Computed values

Formula & Space group & Case & Functional & Remark & Result & experimental value \\
\hline
rock-salt SrS & - & - & HSE06 & - & calculated smallest direct gap 3.927 eV & smallest direct gap 4.83 eV (NaCl type, single crystal, 2 K, direct gap at X point) \\
La-Pd compound LaPd & Cmcm & - & PET-OMAD-S (machine-learned potential) & doubtful: it relaxed to a cell whose proportions differ from the given one's by over 8% & volume 24.6 Å³/atom & - \\
ZrTe & P-6m2 & -2.4% uniaxial strain along [0001] & r²SCAN+SOC & - & density of states within about 0.2 eV of the Fermi level 0.149 states/eV per atom; energy relative to the unstrained cell 6.080 meV/atom; uniaxial stress, positive in tension -3.406 GPa & - \\
D019 Ti$_3$Al & - & at p = 3 GPa & LDA & - & volume 15.2 Å³/atom & Ti3Al (P63/mmc) at ambient pressure: volume 16.72 Å³/atom (300 K, diffraction) \\